Simulation summary

| Compound | Space group | Case | Theory | Remark | Result | lab value |
|---|---|---|---|---|---|---|
| tetragonal Ba3PtO4 | I4/mmm | - | SCAN | - | theoretical minimum direct energy gap 2.132 eV | - |
| hexagonal KLiTe | P-6m2 | - | QSGW | - | theoretical energy band gap 4.1 eV | - |
| monoclinic BaBi2O4 | C2/m | under biaxial strain of +2.4% in the (100) plane, other dimensions fixed | DFT (LDA) | - | energy difference ΔE with respect to the unstrained lattice 6.466 meV per atom; mean in-plane stress σ_∥ (positive = tensile) 2.251 GPa | - |
| Cu3N | Pm-3m | +2.4% biaxial strain in the (110) plane | DFT-HSE06 | - | theoretical energy band gap 0.9 eV | unstrained Cu3N (anti-ReO3, Pm-3m): optical gap = 1.92 eV (UV-vis absorption) |
| tetragonal Mg2SSe | I-42d | (001) in-plane biaxial strain of -1% | PBE0 | - | theoretical minimum direct energy gap 4.702 eV | - |
| AgCd2GaSe4 | I-4 | - | DFT-r2SCAN | doubtful | static ε_r 11 | - |
| tetragonal TaTiGe | I4/mmm | - | HSE12s | - | lowest q = 0 optical phonon frequency ν_opt (minus sign if imaginary) 76.33 cm-1 | - |
| tetragonal HfO2 | P4_2/nmc | - | DFT-r2SCAN | - | modulus of rigidity (Hill average) 69.20 GPa; Young's modulus E in the Hill approximation 186.7 GPa; C11 407.7 GPa; C12 252.8 GPa; C13 68.88 GPa; C33 328.4 GPa | HfO2 (P21/c): shear modulus = 109.2 GPa (powder, sonic resonance at room temperature); HfO2 (phase not stated): Young's modulus = 220 GPa |
| rhombohedral MnSiO3 | R-3 | (0001) in-plane biaxial strain of +0.8% | DFT-HSE06 | - | strain perpendicular to the (0001) plane -0.510 % | - |
| orthorhombic SrCaCdAsSb | Cmc2_1 | -2% uniaxial deformation along [100] | MACE-MPA-0 (machine-learned potential) | - | energy difference ΔE with respect to the unstrained lattice 2.317 meV per atom; applied uniaxial stress (σ > 0 for tension) -1.257 GPa | - |
| tetragonal Ga4GeBi2Se | I-42m | - | DFT-HSE06 | - | DOS within ~0.2 eV of E_F 0.012 states/eV per atom | - |
| tetragonal NaBTiO4 | I-4 | - | MACE-MPA-0 (machine-learned potential) | - | compression modulus 55 GPa | - |
| orthorhombic BaPbHf2O6 | Imm2 | - | SG4 | - | atomic volume 14 A^3/atom | - |
| hexagonal Ti5AlC2 | P-6m2 | - | DFT-PBEsol | - | C33 266.4 GPa; C44 87.88 GPa; Hill-averaged Poisson ratio 0.223; polycrystalline longitudinal sound velocity 7.907 km/s; speed of sound (shear waves, polycrystal) 4.722 km/s; Θ_D (elastic) 650.2 K | - |
| rhombohedral CsRb2Au3Bi2 | R-3m | - | MS0 | doubtful | conduction-band effective mass 0.37 mₑ | - |
| tetragonal BaMgIn3 | I-4m2 | (001) in-plane biaxial strain of +1% | DFT-r2SCAN | - | DOS within ~0.2 eV of E_F 0.328 states/eV per atom; energy difference ΔE with respect to the unstrained lattice 1.470 meV per atom; mean in-plane stress σ_∥ (positive = tensile) 0.741 GPa | - |
| wurtzite CdTe | - | (11-20) in-plane biaxial strain of +3% | DFT-PBEsol | - | atomic volume 35 A^3/atom | unstrained CdTe (F-43m): volume = 34.01 Å³/atom (diffraction) |
| Cs2PoI6 | I4/m | +4.5% biaxial strain in the (001) plane | DFT-PBEsol | - | theoretical minimum direct energy gap 1.658 eV | - |
| monoclinic La6Sb3Se2S | C2/m | - | r²SCAN+SOC | - | atomic volume 32 A^3/atom | - |
| trigonal MgZn5S4Se2 | P3m1 | - | DFT-PBEsol | without LO-TO splitting | maximum zone-center phonon frequency (no LO-TO splitting) 368 cm-1 | - |
| tetragonal CoTeO | P4/nmm | - | HSE12s | - | magnetic moment 1.0 μ_B/atom | - |
| hexagonal Ta4AuC2P | P-6m2 | - | OFR2 | - | DOS within ~0.2 eV of E_F 0.375 states/eV per atom | - |
| Ti2Al | I4/mmm | - | HISS+SOC | - | DOS within ~0.2 eV of E_F 0.341 states/eV per atom; ⟨v_F⟩ 5.719 10⁵ m/s | - |
| tetragonal Au3AgNi2 | P4/mmm | - | EAM (force field) | - | compression modulus 140 GPa | - |
| tetragonal Ta2GeSi3 | P4/nmm | - | DFT-PBEsol | - | intrinsic resistivity at 300 K 10 μΩ-cm | TaGe0.5Si1.5 (alloy, P6222): resistivity = 73 μΩ cm (298 K) |
| hexagonal ZrS2 | P6_3mc | (0001) in-plane biaxial strain of -1.5% | DFT (LDA) | - | atomic volume 21 A^3/atom | - |
| tetragonal Ba3In2O6 | I4/mmm | (110) in-plane biaxial strain of +1% | BEEF-vdW | - | energy difference ΔE with respect to the unstrained lattice 1.745 meV per atom; mean in-plane stress σ_∥ (positive = tensile) 1.698 GPa | - |
| hexagonal TaCoGe | P6_3mc | - | optB86b-vdW | doubtful: the average over energy may be far from the value at the Fermi level itself, and can even change the other way | DOS within ~0.2 eV of E_F 0.279 states/eV per atom | - |
| triclinic MgTl2SeSTe2 | P1 | - | MACE-MPA-0 (machine-learned potential) | - | compression modulus 21 GPa | - |
| rhombohedral Bi2SeS | R3m | - | DFT-PBEsol | - | atomic volume 25 A^3/atom | - |
| tetragonal SbB3As4 | P-4m2 | - | DFT (LDA) | - | lowest q = 0 optical phonon frequency ν_opt (minus sign if imaginary) -55.17 cm-1 | - |
| tetragonal AuFeI4 | I-4 | - | AM05 | not the ground state; without LO-TO splitting | maximum zone-center phonon frequency (no LO-TO splitting) 238 cm-1 | - |